DFT results

GGA-PBEsol predicts that BaCrO3 [Pm-3m] (on the lattice of BaMoO3) (remark: without LO-TO splitting) has a highest zone-center phonon of 400 cm⁻¹.

r²SCAN gives Ag10 In1 Sn1 [C2/m] (-3% biaxial strain in the (001) plane) (remark: without LO-TO splitting) a highest zone-center phonon of 163 cm⁻¹.

PET-OMat-S (machine-learned potential) predicts that As1 Ba1 K1 [F-43m] (remark: without LO-TO splitting) has a highest zone-center phonon of 122 cm⁻¹.

GGA-PBEsol gives Al1 As1 Cd1 Te1 [R3m] (remark: without LO-TO splitting) a highest zone-center phonon of 314 cm⁻¹.

PET-OMat-S (machine-learned potential) gives Ge1 Pb3 Se4 [P4/mmm] (on the lattice of Pb3SnSe4) (remark: without LO-TO splitting) a highest zone-center phonon of 148 cm⁻¹.

PET-OMAD-S (machine-learned potential) predicts that Al1 Ga2 In2 P5 [I-4m2] (on the lattice of In2Ga2AlAs5) (remark: without LO-TO splitting) has a highest zone-center phonon of 384 cm⁻¹.

HSE gives Al2 Li1 [Fm-3m] (remark: without LO-TO splitting) a highest zone-center phonon of 476 cm⁻¹.

HSE gives Ba1 O2 Zn1 [P3121] (-3% uniaxial strain along [1-100]) (remark: without LO-TO splitting) a highest zone-center phonon of 644 cm⁻¹.

PET-MAD-S 1.6 (machine-learned potential) predicts that ScAuS2 [R-3m] (remark: without LO-TO splitting) has a highest zone-center phonon of 418 cm⁻¹.

PET-OMAD-S (machine-learned potential) predicts that Zr5MoC2N4 [P-6m2] (remark: without LO-TO splitting) has a highest zone-center phonon of 666 cm⁻¹.

SevenNet-0 (machine-learned potential) predicts that Fe1 Ge1 Ir1 Rh1 [F-43m] (remark: without LO-TO splitting) has a highest zone-center phonon of 204 cm⁻¹.

GGA-PBEsol predicts that Al2 In3 P1 Sb4 [R3m] (remark: without LO-TO splitting) has a highest zone-center phonon of 409 cm⁻¹.

SevenNet-0 (machine-learned potential) predicts that Al3 Ga1 O12 Y4 [P-1] (remark: without LO-TO splitting) has a highest zone-center phonon of 678 cm⁻¹.

HISS predicts that Pt3 Y2 Zn1 [R-3m] (on the lattice of Y2ZnNi3) (remark: without LO-TO splitting) has a highest zone-center phonon of 335 cm⁻¹.

HSE gives Ag1 Ba1 In2 Zn1 [I4mm] (remark: without LO-TO splitting) a highest zone-center phonon of 143 cm⁻¹.

r²SCAN gives kesterite Cu2ZnGeS4 [I-4] (remark: without LO-TO splitting) a highest zone-center phonon of 367 cm⁻¹.

HISS gives Al3 Co1 Cr2 [P4/mmm] (remark: not the ground state; doubtful: it relaxed to a cell whose proportions differ from the given one's by over 8%; without LO-TO splitting) a highest zone-center phonon of 391 cm⁻¹.

MACE-MPA-0 (machine-learned potential) predicts that Ba1 O9 Sn2 Sr2 Zr1 [P3m1] (remark: without LO-TO splitting) has a highest zone-center phonon of 755 cm⁻¹.

GGA-PBEsol gives Ca4 Cs2 K1 Rb1 Sb4 [I4mm] (-0.5% uniaxial strain along [100]) (remark: without LO-TO splitting) a highest zone-center phonon of 223 cm⁻¹.

SevenNet-l3i5 (machine-learned potential) gives Ge1 W3 [Pm-3n] (remark: without LO-TO splitting) a highest zone-center phonon of 232 cm⁻¹.

r²SCAN gives N1 Re3 [P-6m2] (remark: without LO-TO splitting) a highest zone-center phonon of 524 cm⁻¹.

GGA-PBEsol gives F6 In1 Ni1 [R-3] (+3% uniaxial strain along [0001], other dimensions held) (remark: doubtful; without LO-TO splitting) a highest zone-center phonon of 563 cm⁻¹.

GGA-PBEsol gives KAgZn3O4 [Cm] (+1.6% biaxial strain in the (010) plane) (remark: without LO-TO splitting) a highest zone-center phonon of 563 cm⁻¹.

r2SCAN+rVV10 gives ordered MoS0.5Te1.5 [P-3m1] (remark: without LO-TO splitting) a highest zone-center phonon of 393 cm⁻¹.

r2SCAN+rVV10 predicts that Hf1 S2 Te2 Zr1 [P3m1] (remark: without LO-TO splitting) has a highest zone-center phonon of 296 cm⁻¹.

GGA-PBEsol predicts that B19 MoRh [Pmma] (+2.4% uniaxial strain along [010]) (remark: without LO-TO splitting) has a highest zone-center phonon of 222 cm⁻¹.

HSE gives Pt3 V2 Zn1 [P4/mmm] (+0.75% uniaxial strain along [001]) (remark: without LO-TO splitting) a highest zone-center phonon of 311 cm⁻¹.

GGA-PBEsol predicts that Al1 H1 P1 Rb1 [P63mc] (remark: without LO-TO splitting) has a highest zone-center phonon of 1662 cm⁻¹.

GGA-PBEsol gives delafossite CuGaO2 [R-3m] (at 10 GPa) (remark: without LO-TO splitting) a highest zone-center phonon of 753 cm⁻¹. In the lab, CuGaO2 (rhombohedral delafossite, R-3m) at ambient pressure shows a highest zone-centre phonon of 729 cm⁻¹ (Raman spectroscopy).

r²SCAN gives B2 C2 Mg1 [Pnnm] (at 15 GPa) (remark: without LO-TO splitting) a highest zone-center phonon of 1225 cm⁻¹.

GFN1-xTB (tight binding) predicts that Se1 Zr2 [P63/mmc] (+1.5% biaxial strain in the (11-20) plane, other dimensions held) (remark: doubtful: it relaxed to a cell whose proportions differ from the given one's by over 8%; without LO-TO splitting) has a highest zone-center phonon of 142 cm⁻¹.

PET-OMat-S (machine-learned potential) predicts that Hf2Ru3Sn [P-3m1] (remark: without LO-TO splitting) has a highest zone-center phonon of 219 cm⁻¹.